DFT results

Crystal	Space group	System	Functional	Remark	Average volume per atom [Å³ per atom]	expt.
monoclinic BiSbBr	Cm, #8	-	PBE+D3(BJ)	-	32	-
rhombohedral Fe5Ni3Pt2	R-3m, #166	-	PET-OMat-S (machine-learned potential)	-	13	-
hexagonal InGaSe2	P-6m2, #187	-	PBE+D3(BJ)	-	27	-
trigonal CaZn3S4	P3m1, #156	-	PBEsol	-	22	-
Cu2In2Se3S	C2	+1.6% uniaxial strain along [010]	PBE	-	24	-
SnSi3	Pmn21	-	PET-MAD-S 1.6 (machine-learned potential)	-	23	-
rhombohedral CdZnO2	R3m, #160	-	r2SCAN	-	14	-
double perovskite Ba2MgWO6	Fm-3m, #225	-	MACE-MPA-0 (machine-learned potential)	-	14	volume 13.32 Å³/atom (diffraction)
tetragonal TiNbO4	I-4m2, #119	(001) biaxial strain, ε = +1.2%	PBEsol	-	12	-
trigonal AlB5N6	P3m1, #156	uniaxial [1-100] strain of +2%	GFN1-xTB (tight binding)	-	7	-
tetragonal Sr2NbTiO6	P4/mmm, #123	(100) biaxial strain, ε = +4.5%	LDA	-	13	-
rock-salt TaC	Fm-3m, #225	-	PBE	-	11	volume 11.04 Å³/atom (diffraction)
Zr3Si3N8	R-3m	-	PBE	-	11	-
HfZr4AlN6	Pm	-	MACE-MPA-0 (machine-learned potential)	-	12	-
monoclinic ZrTi3Si3Ge	Pm, #6	(010) biaxial strain, ε = -1.5%	PBEsol	-	15	-
monoclinic Sc2B3N5	C2, #5	-	PET-MAD-S 1.6 (machine-learned potential)	-	9	-
spinel CdAl2O4	Fd-3m	-	PBEsol	-	11	-
rhombohedral InSe	R3m, #160	-	LDA	-	28	-
cubic BaK3	Fm-3m, #225	-	r2SCAN	-	74	-
orthorhombic Ni2GeSi	Pmc2_1, #26	-	PBE+rVV10L	-	13	-
orthorhombic Cu2InSb	Pmma, #51	-	PBE	-	19	-
CdMnS2	P3m1	-	SevenNet-l3i5 (machine-learned potential)	not the ground state	24	-
tetragonal W2TiGeSi5	I4mm, #107	(001) biaxial strain, ε = +3%	PET-MAD-S 1.6 (machine-learned potential)	-	14	-
SnSiC2	P-4m2	-	MACE-MPA-0 (machine-learned potential)	-	13	-
rhombohedral BiFe2AlO6	R3, #146	(0001) biaxial strain, ε = -3%	MACE-MPA-0 (machine-learned potential)	-	11	-
orthorhombic HfSn2SiO8	Cmm2, #35	-	PBEsol	-	11	-
Ag2Bi2Se3S	Imm2	-	PET-MAD-S 1.6 (machine-learned potential)	-	24	-
Lu2Pb2O7	C2/m	-	PBEsol	-	17	-
trigonal GeSc2Sb2Te7	P3m1, #156	-	LDA	-	29	-
orthorhombic Na4Mg2SeS3	Fmm2, #42	uniaxial [010] strain of +3%	PET-OMat-S (machine-learned potential)	-	26	-
HfSiC2	P3m1	+1.5% biaxial strain in the (0001) plane	PBE	-	14	-
hexagonal Nb7Mn6B6C2	P6/m, #175	-	PBE	-	11	-